Simulation summary

cubic BTO [Pm-3m] was studied in GGA-PBEsol, where its polycrystalline Poisson's ratio ν (Hill average) equals 0.233, its polycrystalline longitudinal elastic wave velocity v_l equals 7.402 km s⁻¹, its transverse sound velocity v_t of the polycrystalline aggregate equals 4.367 km s⁻¹ and its Debye temperature from elastic constants equals 618.6 K. As measured, BaTiO3 (P4mm) has a Poisson's ratio of 0.325 (298 K), a longitudinal speed of sound of 5.65 km/s (density 5.5 g/cm3) and a transverse speed of sound of 3160 m/s (298 K, poled ceramic, constant D (piezoelectrically stiffened)).

Hf3S6Se4Ta2 [P3m1] (ε_biax = +1.2% in the (0001) plane) was studied in DFT-LDA, where its electronic density of states near the Fermi level (within about 0.4 eV) equals 0.281 states/eV per atom.

ordered CoGe0.25Si0.75 [R3] (ε_biax = +1% in the (0001) plane) was studied in GGA-PBEsol, where its strain perpendicular to the (0001) plane equals -0.751 %.

Within MACE-MPA-0+D3(BJ) (machine-learned potential), O2SnZn [P4mm] (remark: doubtful: it relaxed to a cell whose proportions differ from the given one's by over 8%) is found to have a ΔE_f of -1.26 eV per atom.

Within rev-vdW-DF2, GeO4Sn2Zn [P4mm] is found to have a volumetric mass density of 5.418 g/cc, a mean nearest-neighbour distance of 2.112 angstrom, a cell parameter a of 3.816 angstrom, a length of lattice vector c of 9.248 angstrom and an average of the 4 shortest interatomic distances from the Ge site of 2.155 angstrom.

Within PBEsol+D3(BJ), Al2PAs [P3m1] is found to have a cell volume per atom of 21.1 Å³ per atom.

potassium strontium vanadate (KSrVO4) [Pnma] (ε_biax = -1.5% in the (100) plane) was studied in GGA-PBE, where its cell volume per atom equals 15.7 Å³ per atom. As measured, unstrained KSrVO4 (Pnma) has a volume of 15.30 Å³/atom (diffraction).

Al2C3Hf5 [R-3m] was studied in rVV10 (remark: doubtful), where its electronic density of states near the Fermi level (within about 0.2 eV) equals 0.243 states/eV per atom.

LaSb2SmTe2 [P4mm] was studied in MACE-MPA-0 (machine-learned potential), where its ΔE_f equals -1.24 eV per atom.

AlBP2 [P3m1] was studied in GGA-PBE, where its volumetric mass density equals 2.565 g/cc, its mean nearest-neighbour distance equals 2.094 angstrom, its cell parameter a equals 3.520 angstrom, its length of lattice vector c equals 6.019 angstrom and its average of the 4 shortest interatomic distances from the Al site equals 2.302 angstrom.

GeN2OSi [Cm] (+1% [010] uniaxial strain) was studied in GGA-PBE, where its cell volume per atom equals 13.2 Å³ per atom.

BiNaSe2 [R-3m] was studied in HSE06@PBE, where its calculated energy gap equals 1.67 eV.

Within GGA-PBEsol, anatase titanium dioxide ((110)-plane biaxial strain: -3%, cell clamped out of plane) is found to have an effective mass of electrons of 0.51 m₀. Experiment gives unstrained TiO2 (anatase, I41/amd) an electron mass of 1 m_e (smallest effective mass, slightly oxygen-deficient).

Within PBE+SOC, MoW3 [Ama2] is found to have a cell volume per atom of 16.2 Å³ per atom.

Within GGA-PBEsol, ordered CuGaS0.5Se1.5 [C2] is found to have a hole conductivity effective mass (directional harmonic mean) of 0.134 m₀.

AsGa3N2 [P3m1] was studied in DFT-LDA (remark: doubtful), where its electronic density of states near the Fermi level (within about 0.4 eV) equals 0.128 states/eV per atom.

Ge2Pd2Ru3Si3 [Cmmm] (pressure: 4.5 GPa) was studied in r²SCAN+D3(BJ), where its cell volume per atom equals 13.0 Å³ per atom.

Within GGA-PBEsol, NbO6Sr2Ti [P4/mmm] is found to have a K_0 of 186 GPa.

A sheet of NbOS (+1.2% biaxial strain in its plane) was studied in GGA-PBE (remark: doubtful), where its electron work function equals 6.01 eV.

Within GGA-PBE, Al2IrRh [P4/mmm] is found to have a ρλ perpendicular to the c-axis of 16.50 10⁻¹⁶ Ω m² and a ρ × λ parallel to the c axis of 20.71 10⁻¹⁶ Ω m².

TaVS5 [I4mm] was studied in GGA-PBE, where its cell volume per atom equals 31.9 Å³ per atom.

Within PBE+D3(BJ), ordered HfSe1.25Te0.75 [Cm] (Cm site ordering, fraction of unlike pairs = 50%) is found to have a cell volume per atom of 26.1 Å³ per atom.

AlB5P6 [Cm] (-1.6% [100] uniaxial strain) was studied in GGA-PBE, where its hole conductivity effective mass (directional harmonic mean) equals 0.302 m₀, its strain energy equals 3.068 meV/atom and its uniaxial stress (tension positive) equals -4.621 GPa.

Within HSE06@PBE, calcite-type magnesium carbonate (ε_biax = +2% in the (0001) plane) is found to have a calculated minimum direct energy gap of 7.614 eV.